tetragonal CaScPt2Al intermetallic [I-4m2, no. 119] by r2SCAN → lattice constant a 4.188 Å, lattice constant c 11.64 Å, density 8.171 g/cm³, mean distance to the nearest neighbour 2.747 Å
tetragonal NbPt2 intermetallic [I4/mmm, no. 139] by HSE06 → elastic constant C13 175.1 GPa, elastic constant C33 480.9 GPa, elastic constant C44 96.11 GPa, Poisson's ratio (Hill average) 0.351
tetragonal AgBiOTe [P4/nmm, no. 129], +0.75% shear deformation between [001] and [110] by r2SCAN → lowest optical phonon at the zone centre (negative if imaginary) 11.88 cm⁻¹
trigonal CsMgSbBr6 [P312, no. 149] by HSE06 → computed band gap 3.82 eV
monoclinic Ga2AlB2P5 [Cm, no. 8] by HSE06 → computed band gap 1.15 eV
rhombohedral TaMo2N3 (tantalum molybdenum nitride) [R32, no. 155] by PBEsol → density of states within about 0.4 eV of the Fermi level 0.492 states/eV per atom, shear modulus (Hill average) 201.2 GPa, Young's modulus (Hill average) 511.1 GPa, highest zone-centre vibration of the computed cell 560.7 cm⁻¹, energy of mixing from MoN and TaN in the P-6m2 structure -1.540 meV/atom, Poisson's ratio (Hill average) 0.270
LiAg2SbS4 [I-4], -0.5% uniaxial strain along [110] by PBEsol → lowest optical phonon at the zone centre (negative if imaginary) 27.51 cm⁻¹
Rb4RhO4 [C2/m] by HSE06 (remark: doubtful) → mean electron mass 3.03 electron masses
W2RuNi [Pmm2], -1% uniaxial strain along [001] by HSE06 → mean Fermi velocity 4.398 10⁵ m/s, energy relative to the unstrained cell 1.585 meV/atom, uniaxial stress, positive in tension -3.610 GPa
tetragonal BaPt2As (barium platinum arsenide) [I-42d, no. 122], P = 1.5 GPa by LDA → volume 26.0 Å³ per atom
cubic CsTcF6 (cesium technetium fluoride) [Fm-3m, no. 225] by rVV10 → density of states within about 0.2 eV of the Fermi level 2.082 states/eV per atom
Rb2SeBr4 [I4/mmm], +2% biaxial strain in the (110) plane by SG4 (remark: without LO-TO splitting) → top optical phonon 183 cm⁻¹
trigonal TeBiI [P3m1, no. 156] by LDA → energy of formation -0.52 eV per atom [expt.: formation enthalpy = -82.58 kJ/mol (298 K, EMF data of Aliev and Babanly 2008)]
Sc2Ge [P4/nmm] by HSE06 → density of states within about 0.2 eV of the Fermi level 0.328 states/eV per atom
rhombohedral ScZn3AlO6 (scandium zinc aluminum oxide) [R3m, no. 160] by DD-r2SCANH → computed band gap 5.08 eV
monoclinic LaY3Pd4O10 (lanthanum yttrium palladium oxide) [Pm, no. 6] by PBE0 → computed band gap 3.70 eV